compound; symmetry; system; measured; theory; remark; result
fergusonite LaNbO₄; No. 15; -; band gap 4.35 eV (monoclinic fergusonite, powder, UV-vis diffuse reflectance); HSE06; doubtful: the cell's symmetry or starting geometry may have kept it from a lower structure; "computed smallest direct gap 5.918 eV; hole mass (harmonic mean over directions) 2.113 m_e"
LaTaN2O; Fmmm; -; LaTaN2O (alloy, Imma): band gap 2.0 eV (optical measurement); HSE03; -; computed smallest direct gap 1.446 eV
Sn₂GeS₆; No. 164; -; -; sX-LDA; -; computed smallest direct gap 1.480 eV
CS₂; No. 136; -; -; PBEsol; -; computed smallest direct gap 3.045 eV
WS₂; No. 187; -0.75% biaxial strain in the (0001) plane; unstrained WS2 (P63/mmc): smallest direct gap 1.97 eV (spectroscopic ellipsometry); HLE17; -; computed smallest direct gap 1.892 eV
Tl2O; R-3m; +1.5% uniaxial strain along [11-20]; -; HSE06+D3(BJ); -; computed smallest direct gap 1.196 eV
BaSiTe₃; No. 12; -; -; GLLB-SC; -; computed smallest direct gap 2.015 eV
PbGeSi₃; No. 44; -; -; HSE06; -; computed smallest direct gap 0.891 eV
C16H10ZnN4O2; P-1; +1.2% uniaxial strain along [100]; -; r2SCAN+D3(BJ); doubtful: the cell isn't fully relaxed; computed smallest direct gap 2.689 eV
ZnSc2SnO6; R3; on the lattice of ZnIn2SnO6; -; DD-r2SCANH; -; "computed smallest direct gap 5.453 eV; median energy of the optical transitions 10.35 eV"
Rb₄Ta₃NbO₁₂; No. 229; -; -; HSE06; -; computed smallest direct gap 3.249 eV
Ga₃AlSe₂S₂; No. 156; +1.2% uniaxial strain along [1-100]; -; HSE06+D3; -; "computed smallest direct gap 2.462 eV; hole mass (harmonic mean over directions) 0.527 m_e; energy relative to the unstrained cell 1.018 meV/atom; uniaxial stress, positive in tension 1.162 GPa"